Within r²SCAN, K2Li2P2Sr (space group R-3m) (biaxially strained by -3% in the (0001) plane, cell otherwise fixed) is found to have a mean nearest-neighbor separation of 2.815 Å.
Within PBEsol, Ag5Au3 (space group P4/mmm) is found to have a mean atomic volume of 16.7 A^3/atom.
Within EV93, Co5FeGe3 (space group P6_3/mcm) is found to have a computed electronic band gap of 0.00 eV.
Within PET-OMat-S (machine-learned potential), Hg4SSeTe6Zn4 (space group P1) (+2.4% (001) biaxial strain) is found to have a strain energy per atom of 7.245 meV per atom and an average in-plane normal stress (+ tensile, − compressive) of 1.566 GPa.
Cl6KNaPu (space group Cm) (biaxially strained by +3% in the (001) plane, cell otherwise fixed) was studied in BEEF-vdW, where its maximum site-projected spin moment equals 4.330 Bohr magnetons.
CdSTe2Zn2 (space group C222) was studied in r²SCAN, where its mean atomic volume equals 24.7 A^3/atom.
Within PBEsol+DMFT, Sc4TiCd5 (space group P4/mmm) (+0.5% biaxial strain in the (110) plane) is found to have a largest persistent d-electron local moment in the paramagnet of 0.811 Bohr magnetons, a highest instantaneous on-site magnetic moment of the d electrons of 1.915 Bohr magnetons and a quasiparticle mass enhancement 1/Z of 1.222.
Within PBEsol, NiO (nickel oxide) (space group R-3m) (+1.5% uniaxial strain parallel to [1-100]) is found to have a mean atomic volume of 8.8 A^3/atom. As measured, unstrained NiO (Fm-3m) has a volume of 9.12 Å³/atom (diffraction).